{"compound": "Cs2TeSe2", "space_group": "No. 36", "method": "r2SCAN", "electronic permittivity by r2SCAN": 5.68}
{"compound": "Zr2NbC3", "space_group": "No. 164", "system": "(01-12)-oriented surface", "method": "r2SCAN", "work function [eV]": 3.58}
{"compound": "Ti4MoTe4", "space_group": "No. 87", "system": "(110)-oriented surface", "method": "r2SCAN", "work function [eV]": 3.72}
{"compound": "Tl2CdSiTe4", "space_group": "No. 121", "system": "(321)-oriented surface", "method": "r²SCAN+rVV10", "surface energy [J/m2]": 0.38}
{"compound": "YThN2", "space_group": "No. 123", "method": "r2SCAN", "elongation of the equilibrium shape": 1.08, "flatness of the equilibrium shape": 1, "share of the equilibrium shape on its main form of face [%]": 62, "mean surface energy of the equilibrium shape [J/m²]": 1.20, "formation energy of a 5 nm particle [eV per atom]": -1.648, "sphericity of the equilibrium shape": 0.84}
{"compound": "TaRu7", "space_group": "No. 187", "method": "BEEF-vdW", "density [g/cm³]": 12.79, "energy above competing phases [meV/atom]": 26, "states at Fermi level [per eV per atom]": 1.12}
{"compound": "Ti3TaIn2C2", "space_group": "No. 156", "system": "(10-11)-oriented surface", "method": "r²SCAN+rVV10", "surface energy [J/m2]": 2.36}
{"compound": "ordered W0.25Mo0.75", "space_group": "No. 225", "method": "r2SCAN", "formation energy [eV/atom]": 0.00}
{"compound": "Ag2MgGeSe4", "space_group": "No. 82", "system": "As substitutional on Se", "method": "r²SCAN+rVV10, against HSE06's band edges", "defect's deepest level, from the nearer band edge [eV]": 0.67, "defect's donor level, below the conduction-band bottom [eV]": 1.36, "dopant acceptor level above the valence-band top [eV]": 0.91}
{"compound": "Fe14AlSi", "space_group": "P4/mmm", "method": "r2SCAN", "magnetic moment [μB/atom]": 2.22}
{"compound": "ordered Cd0.2Zn0.8Se", "space_group": "No. 119", "observed": "Cd0.2Zn0.8Se (alloy, zincblende, F-43m): band gap 2.37 eV (film, 300 K, spectroscopic ellipsometry)", "method": "HSE06", "calculated least direct gap [eV]": 2.17}
{"compound": "MnHf7Zr8O32", "space_group": "No. 42", "method": "r2SCAN", "volume [Å³/atom]": 11.2}
{"compound": "SrPd2Al9", "space_group": "No. 141", "method": "r2SCAN", "spin polarisation of the current, negative for the minority spin [%]": 0.00, "lowest plasma frequency of any direction [eV]": 2.80, "highest plasma frequency of any direction [eV]": 4.78, "resistivity times mean free path [10⁻¹⁶ Ω m²]": 19.4, "resistivity times mean free path, along the best axis [10⁻¹⁶ Ω m²]": 12.4, "resistivity times mean free path, along the worst axis [10⁻¹⁶ Ω m²]": 27.0}
{"compound": "Y5GaSe5", "space_group": "No. 12", "method": "r2SCAN", "bulk modulus [GPa]": 60}
{"compound": "ScRhSb", "space_group": "No. 216", "system": "(111)-oriented surface", "method": "r2SCAN", "surface energy [J/m2]": 1.27}
{"compound": "CsAlSe2", "space_group": "No. 15", "method": "r²SCAN+rVV10", "volume [Å³/atom]": 31.4}
{"compound": "Ta3Cr3N", "space_group": "Fd-3m", "method": "r2SCAN", "density [g/cm³]": 12.76, "energy above competing phases [meV/atom]": 40, "cohesive energy [eV/atom]": 5.99, "states at Fermi level [per eV per atom]": 0.60}
{"compound": "Ta3C2", "space_group": "No. 164", "system": "(01-17)-oriented surface", "method": "r2SCAN", "adsorption energy of Cl by r2SCAN [eV]": -2.60, "adsorption energy of H less that of Cl by r2SCAN [eV]": 1.28}
{"compound": "ZrGe16Si15S48", "space_group": "No. 1", "method": "r²SCAN+D4", "formation energy [eV/atom]": -0.57}
{"compound": "tetragonal thallium indium selenide", "observed": "smallest direct gap 1.36 eV (TlSe type, single crystal, forbidden direct transition, extrapolated to zero pressure, optical absorption)", "method": "r²SCAN+rVV10", "calculated least direct gap [eV]": 0.92}
{"compound": "MgHg2Se2S", "space_group": "No. 36", "system": "K in an interstitial position", "method": "r²SCAN+rVV10", "remark": "may include the filling of a band", "voltage for one added K atom [V]": 0.38}
{"compound": "Na2ZnV2O7", "space_group": "No. 113", "system": "(102)-oriented surface", "method": "r2SCAN", "surface energy [J/m2]": 0.37}
{"compound": "Sc5S3", "space_group": "No. 62", "system": "(011)-oriented surface", "method": "r2SCAN", "surface energy [J/m2]": 0.85}
{"compound": "Ti5Mn4Ag", "space_group": "No. 123", "method": "r2SCAN", "bulk modulus [GPa]": 91}